Calculated properties

| crystal | symmetry | case | experimental value | functional | remark | calculated energy band gap [eV] |
|---|---|---|---|---|---|---|
| LiEuPSe4 | Ama2 | - | optical gap 2.0 eV (at an unstated temperature) | revPBE | - | 0.2 |
| Sr-åkermanite (Sr2MgSi2O7) | P-421m | on the r2SCAN structure | optical gap 7.0 eV (roughly, between 10 K and room temperature, from the excitation spectra of Eu²⁺) | G0W0@r²SCAN, plus r²SCAN's shift by spin-orbit coupling | - | 7.7 |
| α-Sb5O7I | - | after r2SCAN+rVV10 structural relaxation | optical gap 3.3 eV (2MC, single crystal, 298 K, optical absorption edge) | LC-ωPBE | - | 8.4 |
| orthorhombic CsLiSO4 | No. 62 | - | - | revPBE | - | 5.1 |
| CdI2-type MnI2 | - | structure optimized with r2SCAN+rVV10+U | MnI2 (P-3m1): band gap 4.4 eV (film, 1 layer, scanning tunnelling microscopy and spectroscopy) | PBE0 | - | 4.0 |
| orthorhombic cesium tin iodide CsSnI3 | No. 62 | after r2SCAN+rVV10 structural relaxation | - | LC-ωPBE | it relaxed far from the starting structure | 4.7 |
| cubic RbBH4 | No. 216 | - | - | B3LYP | - | 7.8 |
| Ba2GdInSe5 | Cmc21 | - | band gap 2.24 eV (diffuse reflectance) | DFT-PBE | - | 1.1 |
| BeTe | F-43m | on the r2SCAN structure | band gap 2.8 eV (zinc blende, 300 K, indirect, optical reflection) | DFT-HSE06 | - | 2.7 |
| orthorhombic manganese niobium oxide MnNb2O6 | No. 60 | - | - | B3LYP | - | 4.0 |
| C | Fd-3m | - | band gap 5.5 eV (diamond, 300 K) | DFT-PBE | - | 4.1 |
| hexagonal K3SmGa3B12S12I | No. 182 | with r2SCAN cell and atomic positions | optical gap 2.35 eV (diffuse reflectance) | DD-RSH-CAM | 4f levels left out | 4.4 |